First-principles data

Formula & Symmetry & System & Functional & Remark & Result & observed \\
\hline
MoRu & Pmmn & - & r²SCAN+rVV10 & - & formation enthalpy 0.14 eV/atom & - \\
hexagonal MgCN$_2$ & P6$_3$/mmc, No. 194 & - & HSE06+BSE & - & binding energy of the lowest Q = 0 exciton 1.196 eV; index of refraction at 589 nm (excitons included) 1.893 & - \\
tetragonal YNbO$_4$ & I4$_1$/a, No. 88 & -1.5% [001] uniaxial strain & hybrid DFT (HSE06) & - & calculated band gap 5.43 eV & unstrained YNbO4 (monoclinic fergusonite, C2/c): band gap = 4.56 eV (powder, 300 K, diffuse reflectance) \\
trigonal Ga$_4$P$_2$AsSb & P3m1, No. 156 & +2% strain along the [1$\bar{1}$00] axis, no transverse cell relaxation & GFN1-xTB (tight binding) & - & min. optical phonon freq. at Γ (imag. as negative) 31.48 1/cm & - \\
Ca6TiO8 & Fm-3m & - & DFT (PBEsol) & - & hole conductivity effective mass (directional harmonic mean) 1.200 mₑ; shear modulus (VRH average) 76.07 GPa; VRH-averaged elastic modulus E 186.6 GPa; elastic stiffness c11 218.9 GPa; elastic stiffness c12 60.92 GPa & - \\
cubic FeGaPb & F$\bar{4}$3m, No. 216 & - & PET-OMat-S (machine-learned potential) & not the ground state & volume per atom 20.7 Å³ per atom & - \\
tetragonal La$_2$O$_2$BrI & P4mm, No. 99 & - & DFT (PBEsol) & doubtful: it relaxed to a cell whose proportions differ from the given one's by over 8% & volume per atom 23.5 Å³ per atom & - \\
NiS6F2 & C2/m & - & rVV10 & - & min. optical phonon freq. at Γ (imag. as negative) 51.91 1/cm & - \\
Co6CuRuAl4 & I4mm & - & BEEF-vdW & doubtful: the cell and its end members may not have kept one structure & ΔH$_{mix}$ relative to Co$_3$CuAl$_2$ (P4mm) and Co$_3$RuAl$_2$ (P4mm) 15.72 meV per atom & - \\
hexagonal RbBaCO$_3$F & P$\bar{6}$m2, No. 187 & - & DFT (r2SCAN) & - & density 3.751 g/cm^3; average nearest-neighbor distance 1.912 Å; unit-cell edge length a 5.526 Å; unit-cell edge length c 5.052 Å; average Ba-site bond length (8 nearest neighbors) 2.716 Å & - \\
BaZn2As2 & P4/mmm & - & DFT (PBEsol) & - & free-carrier plasma energy averaged over all directions 4.934 eV; basal-plane Drude plasma energy ħω_p 3.542 eV; unscreened plasma frequency along c 6.924 eV; orientation-averaged ρλ product 18.68 10⁻¹⁶ Ω m²; ρλ perpendicular to the c-axis 28.50 10⁻¹⁶ Ω m²; product of resistivity and electron mean free path along the c direction 11.06 10⁻¹⁶ Ω m² & - \\
tetragonal NaBaAgSnS$_4$ & I$\bar{4}$, No. 82 & P = 2 GPa & DD-PBE0+SOC & - & calculated E$_g$^dir 3.048 eV & - \\